DFT results

K₃B₂Ta₃O₁₂ (P6̄2m, no. 189) | DFT (PBEsol) | volume: 13.1 Å³/atom [observed: volume = 13.02 Å³/atom (diffraction)]
Si5CGe4 (R3m), (11-20) surface, 7.5 Å film | DFT (r2SCAN) | density of states within about 0.2 eV of the Fermi level: 0.208 states/eV per atom
ZrTi₂N₂O (I4mm, no. 107), (110) face, slab thickness = 6.6 Å | DFT (PBEsol) | work function: 2.39 eV
β-HgS, (110) face, slab thickness = 22.9 Å | DFT (r2SCAN) | surface energy: 0.23 J/m2
Hf₂ZrTa₃N₆ (P6̄2m, no. 189), (101̄0) face, slab thickness = 4.6 Å | DFT (PBE) | mean distance to the nearest neighbour: 2.044 Å | distance between the film's outermost nuclei: 2.977 Å | shortest distance between two atoms: 1.980 Å
Hf₆CoNi₃Si₆ (Cm, no. 8) | SevenNet-l3i5 (machine-learned potential) | bulk modulus: 177 GPa
Al₂O₃ (R3̄, no. 148), (112̄0) face, slab thickness = 4.8 Å | RPBE | electron affinity: 3.25 eV [observed: Al2O3 (amorphous): electron affinity = 3 eV]
TiO2-II (Pbcn) | SevenNet-l3i5 (machine-learned potential) | formation energy: -3.02 eV/atom [observed: TiO2 (phase not stated): formation enthalpy = -940 kJ/mol, or -3.25 eV/atom (298 K)]
GeSb₂S₂Te₂ (R3m, no. 160) | rev-vdW-DF2 | lattice constant a: 4.087 Å | lattice constant c: 39.18 Å | density: 5.585 g/cm³ | mean distance to the nearest neighbour: 2.837 Å | mean spacing of the layers: 13.06 Å
Ba2MgInGe2 (Pmm2) | DFT (PBEsol) | density of states within about 0.4 eV of the Fermi level: 0.483 states/eV per atom
GaAl2P3 (P3m1), (11-20) surface, 7.7 Å film | MS2 | ionization potential: 5.95 eV
Al₅BP₆ (Cm, no. 8), neutral interstitial aluminum (Alᵢ), 36-atom simulation cell | r2SCAN0 (remark: doubtful) | net spin moment of the cell: 0.000 μB | largest spin moment on one atom: 0.000 μB
Co₃NiSi₄ (R3, no. 146), neutral missing nickel atom (VNi), 32-atom simulation cell | DFT (PBE) | mean outward shift of the defect site's first shell of neighbours: -0.047 Å | largest shift of a host atom: 0.103 Å
Hf₃SSe₅ (P3m1, no. 156), neutral missing sulfur atom (VS), 63-atom simulation cell | DFT (PBE) (remark: doubtful) | net spin moment of the cell: 0.000 μB
orthorhombic BaI2 (Pnma), (001) surface, 5.4 Å film | DFT (PBE) | ionization potential: 6.72 eV
AgBiMo2O8 (I-4), V substituting for Mo (site 1 of 2), 1 in 4 | DFT (PBEsol) | lattice constant a: 5.211 Å | lattice constant c: 11.29 Å | mean distance from the doped site to its 4 nearest neighbours: 1.733 Å | change in volume per atom: -2.738 %
MoP2 (C2/m), (100) surface, 14.9 Å film | DFT (PBE) | work function: 4.60 eV
CoAg₂Cu (C2/m, no. 12), (010) face, slab thickness = 8.0 Å | DFT (PBEsol) | computed band gap: 0.00 eV
ordered Sn₀.₅Ge₀.₅S₂ (I4₁/a, no. 88), 2D form, 3 layers thick | rev-vdW-DF2 (remark: doubtful) | hole mass (harmonic mean over directions): 0.881 m_e
FeCo₂Ni (P4/mmm, no. 123) | WC | density of states within about 0.4 eV of the Fermi level: 0.921 states/eV per atom | spin polarisation near the Fermi level: -51.26 % | largest spin moment on one atom: 2.633 μB
Cu₃Sn (P6₃/mmc, no. 194), (0001) face, slab thickness = 8.6 Å | WC | work function: 4.48 eV
ordered Mg₀.₂₅Zn₀.₇₅O (Pm, no. 6) | mBJ | hole mass (harmonic mean over directions): 1.243 m_e
fluorite-type CoSi₂, ruthenium replacing cobalt (RuCo), 1 out of 8 | DFT (PBEsol) | density of states within about 0.4 eV of the Fermi level: 0.382 states/eV per atom
BP, (110) film, about 10 Å thick, with N for the outermost P | DFT (PBEsol) | computed band gap: 0.65 eV
ordered YIn₀.₅Al₀.₅O₃ (R3, no. 146) | SevenNet-0 (machine-learned potential) | formation energy: -2.89 eV/atom
zinc-blende ZnS, phosphorus replacing sulfur (PS), 1 out of 16 | PET-OMAD-S (machine-learned potential) | substitution energy: 2.09 eV
ordered Hf₀.₅Zr₀.₅GeO₄ (I4̄, no. 82), neutral missing germanium atom (VGe) (site 1 of 2), 24-atom simulation cell, with respect to the elemental phases | r2SCAN+rVV10 | formation energy: 11.39 eV
δ-CsPbI₃ (Pnma, no. 62), (010) face, slab thickness = 7.1 Å | DFT (PBEsol) | electron affinity: 3.41 eV
TaMo₂SnSe₈ (P6̄m2, no. 187) | PBE+D3(BJ) | formation energy: -0.51 eV/atom
NaFeF₃ (Cmcm, no. 63), neutral hydrogen interstitial defect (Hᵢ), 30-atom simulation cell, with respect to the elemental phases | DFT (PBE) | formation energy: 1.54 eV
LaMn₂Si₂ (I4/mmm, no. 139), (101) face, slab thickness = 11.3 Å | DFT (PBE) | work function: 4.55 eV
AgAu (P6₃/mmc, no. 194) | DFT (LDA) | volume: 16.3 Å³/atom